Computed values

C$_{3}$NNb$_{2}$Ti$_{2}$ [#166]
functional: r2SCAN
V/N: 10.6 Å³ per atom

Cu9Al27As17PSe18 [Pmm2]
functional: r²SCANh
V/N: 22.1 Å³ per atom

O$_{6}$SnTi$_{2}$ [#136]
functional: r²SCAN+rVV10
V/N: 10.9 Å³ per atom

Al$_{5}$Au$_{7}$La [#44]
functional: r2SCAN
V/N: 17.9 Å³ per atom

pseudowollastonite-type SrGeO3 [C2/c]
functional: HSE06
V/N: 16.1 Å³ per atom
experimental value: volume 15.91 Å³/atom (293 K, diffraction)

Co$_{4}$GeMn$_{3}$ [#139]
functional: r2SCAN
V/N: 11.5 Å³ per atom

O$_{3}$SmV [#62]
functional: r²SCAN+U
V/N: 11.6 Å³ per atom
experimental value: O3SmV (Pm-3m): volume 11.77 Å³/atom (diffraction)

ordered In$_{0.25}$Al$_{0.75}$As [#215]
functional: r2SCAN
V/N: 24.1 Å³ per atom

GeNa$_{2}$O$_{4}$Zn [#7]
functional: r²SCAN+rVV10
V/N: 13.1 Å³ per atom
experimental value: volume 13.26 Å³/atom (diffraction)

Ca12YFe3Al4Zr8Si4O48 [C2]
functional: r²SCAN+U
V/N: 12.5 Å³ per atom

AlIn$_{2}$P$_{3}$ [#9]
functional: r²SCAN+rVV10
V/N: 23.6 Å³ per atom

Tb2MnIr3 [P63/mmc]
functional: r2SCAN
V/N: 17.8 Å³ per atom

ScMgAl [P63/mmc]
functional: r2SCAN
V/N: 20.1 Å³ per atom

C$_{3}$PbZr$_{4}$ [#166]
functional: r2SCAN
V/N: 15.9 Å³ per atom

Lu2Mn2O7 [Fd-3m]
functional: r²SCAN+U
V/N: 10.7 Å³ per atom

AgBO$_{4}$Zn$_{2}$ [#14]
functional: HSEsol
V/N: 13.6 Å³ per atom